Computed values

formula, space group, theory, atomic volume [Å3/atom], experiment
TlNdS2, R-3m, r²SCAN+rVV10, 27.6, -
SrNiCd2, Cmcm, r2SCAN meta-GGA, 22.9, -
UTiNb2O10, Fddd, r2SCAN meta-GGA, 13.6, volume = 13.14 Å³/atom (diffraction)
Tl4SrV2O8, I4_1/a, r²SCAN+rVV10, 17.6, -
Ag2CdGeO4, Pmn2_1, r²SCAN+rVV10, 14.6, -
MgPtP, F-43m, r2SCAN meta-GGA, 17.1, -
La2Ir2I, P-6m2, r2SCAN meta-GGA, 29.0, -
MgHgPO4, C2/c, r²SCAN+rVV10, 13.2, -
YPd2Be3, Cmmm, r2SCAN meta-GGA, 13.6, -
Sc2IrAu, Fm-3m, r2SCAN meta-GGA, 17.9, -
BaBi2Sb, P4_2/mmc, r2SCAN meta-GGA, 36.5, -
RbPbF3, R3m, r2SCAN meta-GGA, 21.6, -